DFT results

- ZrSnSSe$_3$ in Cm: DFT-LDA calculated smallest direct gap 0.870 eV
- KTlSn$_2$Br$_6$ in R3: HSE06 hybrid DFT calculated smallest direct gap 3.056 eV
- SiAsS in P-1, +2.4% uniaxial strain along [100], other dimensions held: HSE06+D3 calculated smallest direct gap 2.623 eV, energy relative to the unstrained cell 1.076 meV/atom, uniaxial stress, positive in tension 0.686 GPa
- MgHgSe2 in C2/m: evGW@r2SCAN calculated smallest direct gap 2.730 eV
- K$_5$AuBr$_4$ in C2/m, on the lattice of K5AuCl4: evGW@r2SCAN calculated smallest direct gap 6.439 eV
- chalcopyrite cadmium tin arsenide: HISS calculated smallest direct gap 0.642 eV [lab value: band gap 0.26 eV]
- InGa$_5$P$_6$ in Pmm2: B3PW91 calculated smallest direct gap 2.605 eV
- CdGePAs in I212121: LC-ωPBE calculated smallest direct gap 5.495 eV
- magnesium cyanamide in R$\bar{3}$m, -2% uniaxial strain along [11-20]: r2SCAN meta-GGA calculated smallest direct gap 5.262 eV
- Pt$_2$IBr$_3$ in P1, -3% biaxial strain in the (001) plane, other dimensions held: GGA-PBEsol calculated smallest direct gap 1.136 eV
- Rb$_4$HCl$_2$Br in P2/m, +1% uniaxial strain along [100], other dimensions held: GW (G0W0 from HSE06) calculated smallest direct gap 6.500 eV
- TlBiCl$_6$ in P312: HSE06+D3 calculated smallest direct gap 3.416 eV
- Cs2TiBr5I in I4mm, +0.5% biaxial strain in the (110) plane: HSE06 hybrid DFT calculated smallest direct gap 2.398 eV
- ScGaSe2O6F2 in No. 6: DSH calculated smallest direct gap 6.871 eV
- MgHfIrTl in F-43m: DFT-LDA calculated smallest direct gap 1.005 eV
- LiBaBi in P$\bar{6}$m2: AM05 calculated smallest direct gap 0.341 eV
- Cd$_2$Zn$_2$S$_3$Se in Cmm2: HSE06 hybrid DFT calculated smallest direct gap 2.275 eV
- AsSeCl in P21/m: DD-r2SCANH calculated smallest direct gap 1.776 eV
- LuCuO$_2$ in P6$_3$/mmc, -1.5% biaxial strain in the (10-10) plane, other dimensions held: optB88-vdW calculated smallest direct gap 2.533 eV
- B3 magnesium telluride: GW (G0W0 from r2SCAN) calculated smallest direct gap 4.015 eV [lab value: band gap 3.6 eV]
- Sc$_3$AlN$_4$ in R$\bar{3}$m, +2% biaxial strain in the (0001) plane, other dimensions held: HSE06 hybrid DFT calculated smallest direct gap 2.735 eV
- BaCaBi$_2$O$_4$I$_2$ in Amm2, +3% biaxial strain in the (001) plane: GGA-PBEsol calculated smallest direct gap 2.973 eV
- PbSnSSe in R3m, at 2 GPa: CAM-B3LYP (remark: doubtful: the cell's symmetry or starting geometry may have kept it from a lower structure) calculated smallest direct gap 2.379 eV
- SiC in P42/mnm, -2% uniaxial strain along [100]: DFT-LDA calculated smallest direct gap 2.552 eV [lab value: unstrained SiC (cubic, F-43m): smallest direct gap 6.0 eV (300 K)]
- Rb$_2$PdO$_2$ in Immm: GGA-PBEsol calculated smallest direct gap 1.386 eV
- FrCs$_4$HBr$_4$ in I4/m, +3% uniaxial strain along [100], other dimensions held: mTASK calculated smallest direct gap 6.703 eV
- SrCa4CdSe6 in C2/m, -3.6% biaxial strain in the (010) plane: mBEEF calculated smallest direct gap 2.631 eV
- Cs2AuF in R-3m: GGA-PBEsol calculated smallest direct gap 2.764 eV
- Sc$_3$InAl$_2$N$_6$ in P$\bar{3}$m1: HSE06 hybrid DFT calculated smallest direct gap 3.281 eV
- MgZn$_3$S$_3$Te in P3m1: r2SCAN-L calculated smallest direct gap 0.478 eV
- CdZn$_5$S$_6$ in P$\bar{4}$m2: HSE06 hybrid DFT calculated smallest direct gap 3.003 eV
- KSeO2F in P21/m, -0.8% uniaxial strain along [100]: OFR2 calculated smallest direct gap 3.225 eV